VHfP (Pnma, no. 62)
functional: DFT (r2SCAN)
remark: metallic, and in good metals electrons carry most of the heat
B/G: 1.60
longitudinal elastic wave velocity (vl): 6.07 km s⁻¹
shear-wave speed cs: 3.55 km s⁻¹
vm: 3.93 km s⁻¹
Debye temperature TD: 476 K
κph,min: 1.2 W/(m·K)

TiCoLi4O6 (C2, no. 5)
functional: r2SCAN+U
m*_DOS (electrons): 4.6 m_e
effective DOS Nc (T = 300 K): 2.5e+20 cm^-3
splitting between the lowest CB and the next like-spin CB: 0.20 eV
effective hole mass: 3.4 m_e
valence-band density-of-states effective mass: 3.1 m_e
effective density of states in the valence band at 300 K: 1.4e+20 cm^-3

IrH2F6 (P21/c, no. 14)
functional: r2SCAN+rVV10
calculated minimum direct band gap: 0.69 eV

Ta6O13 (C2/m, no. 12)
functional: DFT (r2SCAN)
stiffness matrix element C46: 3.8 GPa

Nb5S2 (C2/c, no. 15)
functional: DFT (r2SCAN)
C_abs/V of a small sphere in water (400–700 nm): 11 μm²/μm³
C_abs/V of a small sphere in water (700–1350 nm): 3.9 μm²/μm³

InZn2Rh4Hf (P4/mmm, no. 123)
functional: DFT (r2SCAN)
density of states at the Fermi level: 0.18 per eV per atom

Al2ZnFe5 (I4/mmm, no. 139)
functional: DFT (r2SCAN)
interband contribution to ε2 at 3 eV: 12
interband contribution to ε2 at 5 eV: 6.0

Ca2NiSi (Amm2)
functional: DFT (r2SCAN)
resistivity–mean free path product along the worst axis: 110 ×10⁻¹⁶ Ω m²

Mn3Tl2S6 (C2/m, no. 12)
functional: DFT (r2SCAN)
ħω_p: 2.37 eV
√⟨v_F²⟩: 3.51 ×10⁵ m/s
resistivity–mean free path product (ρλ): 32.6 ×10⁻¹⁶ Ω m²
lowest plasma frequency ωp: 1.89 eV
plasma frequency along the direction where it is highest: 2.94 eV
product of resistivity and electron mean free path along the most favourable axis: 22.9 ×10⁻¹⁶ Ω m²

MnRb2I6 (Fm-3m, no. 225)
functional: r2SCAN+U+rVV10
electron occupation of the 4p subshell per rubidium atom: 6.0
Rb 4p-band center vs. EF (occupied states): -10.28 eV
electron occupation of the 3d subshell per manganese atom: 5.3
Mn 3d-band center vs. EF (occupied states): -4.18 eV
electron occupation of the 5p subshell per iodine atom: 5.4
I 5p-band center vs. EF (occupied states): -1.63 eV

Sn2CaSrO6 (Pmn21, no. 31)
functional: DFT (r2SCAN)
mh* along c: 2.4 m_e
effective mass of holes in the a direction: 3.3 m_e
b-axis hole effective mass: 3.7 m_e

C5H7ClNO4PZn (P21/c, no. 14)
functional: r2SCAN+rVV10
electron occupation of the 2p subshell per carbon atom: 2.8
centroid of the occupied C 2p PDOS (E_VBM = 0): -4.62 eV
electron occupation of the 3p subshell per phosphorus atom: 1.1
centroid of the occupied P 3p PDOS (E_VBM = 0): -5.09 eV
electron occupation of the 2p subshell per oxygen atom: 5.1
centroid of the occupied O 2p PDOS (E_VBM = 0): -2.87 eV

GaZnY (Imm2, no. 44)
functional: DFT (r2SCAN)
⟨q_Bader⟩(Y): 1.62 e
⟨q_Bader⟩(Zn): -0.69 e
⟨q_Bader⟩(Ga): -0.93 e

Al2Pt2CoMnTi2 (P-4m2, no. 115)
functional: DFT (r2SCAN)
remark: metallic, and in good metals electrons carry most of the heat
B/G: 1.90
longitudinal elastic wave velocity (vl): 5.80 km s⁻¹
shear-wave speed cs: 3.23 km s⁻¹
vm: 3.59 km s⁻¹
Debye temperature TD: 446 K
κph,min: 1.2 W/(m·K)

Fe7Ti3O15 (Cc)
functional: r2SCAN+U
magnetization M: 0.0 μ_B/atom

TiPdAl5 (P4/mmm)
functional: DFT (r2SCAN)
N_3d(EF) of Ti in states/(eV·Ti atom): 1.33
N_4d(EF) of Pd in states/(eV·Pd atom): 0.12
N_3p(EF) of Al in states/(eV·Al atom): 0.21

SnAgP2Se6 (C2, no. 5)
functional: r2SCAN+rVV10
electron occupation of the 4p subshell per selenium atom: 4.4
Se 4p-band center vs. EF (occupied states): -3.33 eV

FeMoWB2 (Imm2, no. 44)
functional: DFT (r2SCAN)
shear modulus: 193 GPa
elastic modulus (E): 477 GPa
Poisson ratio (ν): 0.24
density: 11.5 g/cm3
bulk modulus: 300 GPa
universal elastic anisotropy index: 0.27

Zn2Ca2I (P63/mmc, no. 194)
functional: r2SCAN+rVV10
interband contribution to ε2 at 0.5 eV: 31
interband contribution to ε2 at 0.75 eV: 7.9
interband contribution to ε2 at 1 eV: 15
interband contribution to ε2 at 1.25 eV: 12
interband contribution to ε2 at 1.5 eV: 8.0
interband contribution to ε2 at 2 eV: 6.2

La4SbTe3 (Cmmm, no. 65)
functional: r2SCAN+rVV10
lightness in the CIE L*a*b* color space: 54
a* (CIELAB colour): 2
b*: -6
CIELAB chroma C*: 7

Ni2YGe (Pnma, no. 62)
functional: DFT (r2SCAN)
interband contribution to ε2 at 3 eV: 11
interband contribution to ε2 at 5 eV: 8.4

Ga3Ti4Hf2C3 (C2/c, no. 15)
functional: DFT (r2SCAN)
Fermi-level density of states g(EF) in the presence of SOC: 0.38 per eV per atom

NdP5O14 (P21/c, no. 14)
functional: DFT (r2SCAN)
volume: 13 Å^3/atom
lab value: volume = 12.81 Å³/atom (260 K, diffraction)

AcO3H3 (P63/m, no. 176)
functional: r2SCAN + spin-orbit coupling
spin splitting of the valence band: 0.00 meV
spin-splitting parameter α of the valence band: 0.00 eV Å
SOC-induced conduction-band spin splitting: 0.00 meV
CB spin-splitting coefficient α: 0.00 eV Å